| formula | space group | system | theory | result | experiment |
|---|---|---|---|---|---|
| face-centered cubic Ir | - | 5 GPa | DFT (r2SCAN) | resistivity ρ at 300 K 4.4 μΩ-cm | Ir (Fm-3m) at ambient pressure: resistivity = 4.7 μΩ cm (polycrystal, 273 K, handbook value) |
| delafossite CuGaO2 | R-3m | +1.2% uniaxial strain along [0001] | DFT (LDA) | electron effective mass 0.45 m_0 | - |